Computed values

According to hybrid DFT (HSE06), TaNO (I4_1md) (-3% biaxial strain parallel to (001)) has a calculated band gap of 3.0 eV. In experiments on unstrained TaNO (P21/c), the band gap is 2.5 eV (approximate value). At the DFT (LDA) level, WMn2Pt (P4/mmm) (+0.8% uniaxial strain along [110]) shows a density of states within about 0.2 eV of the Fermi level of 0.955 states/eV per atom, a mean Fermi velocity of 3.358 10⁵ m/s, a spin polarisation near the Fermi level of -12.50 %, a largest spin moment on one atom of 0.810 μB, an energy relative to the unstrained cell of 0.973 meV/atom and a uniaxial stress, positive in tension of 3.308 GPa. At the SevenNet-0 (machine-learned potential) level, Y2Ag3 (I4/mmm) (at the lattice parameters of Sc2Ag3) shows a lowest optical phonon at the zone centre (negative if imaginary) of 91.94 cm⁻¹. At the r2SCAN-L level, Ti4NbWAl6 (C2/m) shows a density of states within about 0.4 eV of the Fermi level of 0.668 states/eV per atom. According to r2SCAN+D3(BJ), lithium phosphate (Li3PO4) (P-3m1) has a volume of 10 Å³ per atom. Experiment gives Li3PO4 (Pnma) a volume of 9.89 Å³/atom (diffraction). According to r2SCAN+rVV10, Sn2Sb2STe4 (P-3m1) (remark: doubtful: the gap is so narrow that the bands may be inverted) has a hole mass (harmonic mean over directions) of 0.079 m_e. At the DFT-PBEsol level, Na2InRhCl6 (R3) (remark: doubtful) shows a hole mass (harmonic mean over directions) of 4.745 m_e. At the DFT-PBEsol level, SrCa2In3Bi6 (C2/m) shows a mean distance from Sr to its 12 nearest neighbours of 3.470 Å and a mean distance from Ca to its 12 nearest neighbours of 3.436 Å.